We ran HSE on Pb$_2$NbSnO$_6$ (P4/mmm, #123) and found that its calculated band gap is 0.00 eV.
When AlNb$_2$Mo (Immm, #71) is calculated with MACE-MPA-0 (machine-learned potential), the energy of formation is -0.16 eV/atom.
When BiPSe3 (P21/m) is calculated with r²SCAN, the energy of formation is -0.11 eV/atom.
We ran DFT-LDA on BaGe$_3$Te$_4$ (Pm, #6) (+1.5% biaxial strain in (100), no Poisson relaxation) and found that its mean electron mass is 0.32 m_e.
When TaSn$_2$Pt$_2$Se$_{10}$ (P$\bar{3}$m1, #164) (+0.8% [1$\bar{1}$00] uniaxial strain) is calculated with HSE06+D3(BJ), the volume is 21.8 Å³/atom.
We ran GGA-PBEsol on Co$_3$Al (P4/mmm, #123) and found that its volume is 10.9 Å³/atom.
We ran GGA-PBEsol on Ti3Te (Pm-3n) (+2% uniaxial strain along [001]) and found that its volume is 17.0 Å³/atom.
When Ta$_2$Mo$_5$Co (Pmmm, #47) (at the lattice parameters of W$_2$Mo$_5$Co) is calculated with HISS, the net moment is 0.22 μB/atom.
When C20H17N3O3 (P1) (at 2 GPa) is calculated with HSE06+D3, the lattice constant a is 5.218 Å, the lattice constant b is 8.760 Å, the lattice constant c is 9.118 Å, the density is 1.546 g/cm³, the mean distance to the nearest neighbour is 1.135 Å and the shortest distance from H to its first shell of neighbours is 1.051 Å. In experiments on C20H17N3O3 (P1), a = 5.707, b = 8.886, c = 9.503 Å (single crystal, 293 K, single-crystal X-ray diffraction, on the paper's own axes).
When BaSrO$_2$ (P$\bar{6}$m2, #187) (+1% [11$\bar{2}$0] uniaxial strain) is calculated with rigid-ion Morse (force field), the volume is 19.0 Å³/atom.
When Ag4Pb (C2/m) is calculated with MS-PBEl, the energy of formation is 0.06 eV/atom.
When C$_6$Cl$_8$O$_4$ (P$\bar{1}$, #2) is calculated with rVV10, the calculated smallest direct gap is 2.338 eV.
When KNaBa$_2$Br$_6$ (R3, #146) is calculated with PET-OMAD-S (machine-learned potential), the energy of formation is -2.06 eV/atom.
When PbCdSnTe$_3$ (P3m1, #156) (+1.2% (0001) biaxial strain) is calculated with HSE, the calculated smallest direct gap is 0.908 eV.
We ran GGA-PBEsol on Mn2P2O7 (P21/c) and found that its volume is 11.3 Å³/atom. When Mn2P2O7 (C2/m) is measured, the volume is 11.45 Å³/atom (diffraction).
We ran GGA-PBEsol on BaPdGa$_6$ (P4/mmm, #123) (-1% (001) biaxial strain) and found that its volume is 19.6 Å³/atom.